CuGaGeP3 (space group C2, No. 5) | r2SCAN+rVV10 | density: 4.42 g/cm³ | energy above competing phases: 36 meV/atom | cohesive energy: 3.88 eV/atom | states at Fermi level: 0.14 per eV per atom
CaTiAs2 (space group P4/nmm, No. 129) | r²SCAN | magnetic moment: 0.00 μB/atom
Hf3TiN5 (space group Cmc2_1, No. 36) | r²SCAN | formation energy: -1.85 eV/atom
AgSiTe2 (space group P21/c) | r2SCAN+rVV10 | calculated least direct gap: 0.97 eV
CaMnZnP2(100) surface (space group P2/m, No. 10) | r²SCAN | surface energy: 0.84 J/m2
Rh3SbTe5 (space group Pm, No. 6) | PET-MAD, harmonic, on a structure that the potential relaxed and DFT didn't | lowest optical phonon at Γ (negative if imaginary) by a learned potential: 12 cm⁻¹ | highest phonon at Γ without the LO shift by a learned potential: 231 cm⁻¹ | lowest phonon among the waves that double the cell (negative if imaginary) by a learned potential: 6 cm⁻¹ | most imaginary phonon (negative, or 0 if there is none) by a learned potential: 0 cm⁻¹ | top of the phonon spectrum by a learned potential: 231 cm⁻¹ | mean phonon frequency by a learned potential: 142 cm⁻¹
Na3TbHfO5 (space group P4/nmm, No. 129) | r²SCAN (remark: 4f moments left out) | magnetic moment: 0.00 μB/atom
AlBO3 (space group P2_1/c, No. 14) | r²SCAN | magnetic moment: 0.00 μB/atom
alpha-Zn2V2O7 (space group C2/c) | HSE06 | calculated least direct gap: 4.15 eV
Ba2MgMoO6 (space group Fm-3m) | r²SCAN | electronic permittivity by r2SCAN: 4.53
NiGaS2 (space group I2_12_12_1, No. 24), double counting: fixed, bands: pbesol, kelvin: 600 | PBEsol+DMFT at 600 K with no U on the anions and a fixed double counting, paramagnetic | paramagnet's gap by DMFT: 0.4 eV | paramagnet's largest lasting local moment along one axis by DMFT: 0.86 μB | largest instantaneous local moment along one axis by DMFT: 1.03 μB
CuAu5Se3 (space group P-3m1, No. 164) | r2SCAN+rVV10 | formation energy: 0.10 eV/atom
Hf2WO7 (space group P2_1/c, No. 14) | r2SCAN+rVV10 | density: 8.89 g/cm³ | energy above competing phases: 58 meV/atom | cohesive energy: 7.36 eV/atom
Na2CrTe2 (space group Pnnm, No. 58) | r²SCAN | volume: 30.5 Å³/atom
FeTe2 (space group C2/m, No. 12) | r2SCAN+rVV10 | volume: 21.8 Å³/atom [expt.: FeTe2 (Pnnm): volume = 21.44 Å³/atom (diffraction)]
rutile PtO2 | r²SCAN | magnetic moment: 0.00 μB/atom
NaCuF3 (space group P-1) | HSE06 | calculated band gap: 4.60 eV
CrSnF7 (space group P2_1/c, No. 14) | r2SCAN+U+rVV10 | volume: 13.3 Å³/atom
LiMgGaAlPbBi (space group P2_1/m, No. 11) | r²SCAN | density: 6.20 g/cm³ | energy above competing phases: 56 meV/atom | cohesive energy: 2.68 eV/atom | states at Fermi level: 0.23 per eV per atom
HoCrO4 (space group I41/amd) | r2SCAN+U | density: 6.01 g/cm³ | energy above competing phases: -14 meV/atom
Cu2ZnMn3O8 (space group P4_332, No. 212) | r2SCAN+rVV10 | shear modulus: 64 GPa | Young's modulus: 171 GPa
Sr4Ru2TeO12(112) surface (space group C2/m, No. 12) | r²SCAN | surface energy: 0.89 J/m2
ZrTiVO6 (space group Ama2, No. 40) | r2SCAN+U | largest atomic moment: 0.77 μB | magnetisation: 0.00 T | lead of parallel spins over the best other order: -1 meV per magnetic atom
FeCo2Ga2Ge (space group Cmmm) | revTPSS (remark: the magnetic order is undecided) | largest atomic moment: 2.06 μB | magnetisation: 0.41 T | size of the spin polarisation at Fermi level: 24 % | lead of parallel spins over the best other order: 5 meV per magnetic atom